Calculated properties

Crystal	Space group	Case	Theory	Remark	Result	lab value
TiPt3Li2	Cmmm	-	r2SCAN+SOC	-	ΔH<sub>f</sub> -0.80 eV atom⁻¹	-
HfSnPtTe<sub>6</sub>	P3m1, #156	-	HSE06+D3(BJ)	-	mean density of states in a window of roughly ±0.2 eV centred on E<sub>F</sub> 0.193 states/eV per atom	-
Y<sub>3</sub>GaO<sub>6</sub>	Cmc2<sub>1</sub>, #36	pressurized to 10 GPa	r²SCAN	-	lattice parameter a 8.666 Å; b-axis lattice constant 10.86 Å; lattice parameter c 5.325 Å; D<sub>calc</sub> 5.734 g/cm3; mean distance to the closest neighbouring atom 2.006 Å; minimum first-shell coordination distance d<sub>min</sub> of Y 2.159 Å	Y3GaO6 (Cmc21): a = 8.843, b = 11.098, c = 5.398 Å (powder, 295 K, X-ray diffraction, on the paper's own axes)
TiB2	P6/mmm	on the lattice of CrB2	HSE06	-	C33 603.8 GPa; C44 336.1 GPa; Poisson's ratio from the Hill-averaged bulk and shear moduli 0.133; polycrystalline longitudinal elastic wave velocity v<sub>l</sub> 12.61 km s⁻¹; polycrystalline transverse sound velocity 8.205 km s⁻¹; Debye temperature derived from elastic moduli 1342 K	unstrained TiB2 (P6/mmm): C44 260 GPa (single crystal, dynamic resonance), Poisson's ratio 0.11 (ceramic, hot pressed), longitudinal speed of sound 11.3 km/s (ceramic, elastic shock wave velocity), transverse speed of sound 7450 m/s (ceramic, ultrasonic), Debye temperature 820 K (calorimetric, low-temperature heat capacity); unstrained TiB2 (hexagonal, P6/mmm): C33 440 GPa (single crystal, 298 K)
Hf<sub>2</sub>ZrScNb<sub>4</sub>	Cm, #8	-	r²SCAN	-	calculated band gap 0.00 eV	-
UCu2P2O10	C2/m	+1% biaxial strain in the (010) plane	HSE03	-	calculated band gap 3.54 eV	-
Al5Sb4As	R-3m	-	PET-OMAD-S (machine-learned potential)	-	C44 43.34 GPa; Poisson's ratio from the Hill-averaged bulk and shear moduli 0.317; polycrystalline longitudinal elastic wave velocity v<sub>l</sub> 4.404 km s⁻¹; polycrystalline transverse sound velocity 2.280 km s⁻¹; Debye temperature derived from elastic moduli 271.5 K	-
NbWCr4	Pmma	-	GGA-PBEsol	-	D<sub>calc</sub> 10.25 g/cm3; mean distance to the closest neighbouring atom 2.524 Å; lattice parameter a 4.799 Å; b-axis lattice constant 4.813 Å; lattice parameter c 6.798 Å; mean distance between the niobium site and the 16 closest atoms 2.858 Å	-
Na2SiMoN4	I-4	-	GGA-PBEsol	-	VRH shear modulus G 45.95 GPa; E<sub>Hill</sub> 115.7 GPa; C11 149.2 GPa; C12 30.51 GPa; C13 62.33 GPa	-
Fe<sub>2</sub>Ni<sub>3</sub>Ge	P-3m1, #164	-	r²SCAN	-	ΔH<sub>f</sub> -0.10 eV atom⁻¹	-
Ti<sub>2</sub>BiSb<sub>3</sub>	Fmm2, #42	+1% equibiaxial strain in (001)	r²SCAN	-	lattice parameter a 5.895 Å; b-axis lattice constant 9.739 Å; lattice parameter c 9.468 Å; D<sub>calc</sub> 8.187 g/cm3; mean distance to the closest neighbouring atom 2.942 Å; minimum first-shell coordination distance d<sub>min</sub> of Bi 2.934 Å	-
Sr<sub>4</sub>In<sub>2</sub>Zn<sub>6</sub>Sn<sub>3</sub>Ge<sub>5</sub>	Fmm2, #42	+1.5% equibiaxial strain in (001)	BEEF-vdW	-	mean density of states in a window of roughly ±0.4 eV centred on E<sub>F</sub> 0.239 states/eV per atom	-
MgMnMo2O8	P2	-0.5% biaxial strain in the (010) plane	mBJ	-	largest local magnetic moment (spin contribution) 4.436 Bohr magnetons	-
Co<sub>4</sub>Fe<sub>3</sub>Pd	P-6m2, #187	-	GGA-PBEsol	-	D<sub>calc</sub> 9.347 g/cm3; mean distance to the closest neighbouring atom 2.481 Å; lattice parameter a 5.057 Å; lattice parameter c 4.088 Å; mean distance between the iron site and the 12 closest atoms 2.515 Å	-
HfZr<sub>2</sub>Cu	P4/mmm, #123	-	PET-OMat-S (machine-learned potential)	-	ΔH<sub>f</sub> -0.11 eV atom⁻¹	-
Mo4Cr3WMn4In4	P-43m	-	GGA-PBEsol	-	ΔH<sub>f</sub> 0.36 eV atom⁻¹	-
CrRh<sub>4</sub>RuAl<sub>2</sub>	P4/mmm, #123	-	PBEsol+DMFT	-	largest screened d-shell local moment in the paramagnetic phase 2.518 Bohr magnetons; instantaneous d-shell moment (maximum over sites) 2.991 Bohr magnetons	-
Y<sub>4</sub>SiSe<sub>3</sub>	I4/mmm, #139	-	r²SCAN	doubtful: it includes the strain energy of another functional's geometry	ΔH<sub>f</sub> -1.84 eV atom⁻¹	-
C20H14N4	P-1	at 3 GPa	r2SCAN+D3(BJ)	-	lattice parameter a 5.418 Å; b-axis lattice constant 7.469 Å; lattice parameter c 8.190 Å; D<sub>calc</sub> 1.642 g/cm3; mean distance to the closest neighbouring atom 1.155 Å	-
Pt<sub>7</sub>Co	I4/mmm, #139	cell parameters taken from Rh<sub>7</sub>Co	LDA	-	magnetization M 0.00 μB per atom	-
K3NaNb4O12	Im-3m	-3.6% biaxial strain in the (111) plane	M11	-	calculated direct gap E<sub>g</sub>,dir 8.338 eV	-
greenockite (CdS)	-	initial structure: wurtzite	LDA	-	E − E(P3m1) 0.81 meV per atom	-
Mn<sub>2</sub>IrCo<sub>2</sub>PtAl<sub>2</sub>	P-4m2, #115	-	r²SCAN	-	lattice parameter a 4.188 Å; lattice parameter c 5.914 Å; D<sub>calc</sub> 10.71 g/cm3; mean distance to the closest neighbouring atom 2.557 Å	-
Hg3Pb2S2Te3	Cm	-	r²SCAN	-	ΔH<sub>f</sub> -0.26 eV atom⁻¹	-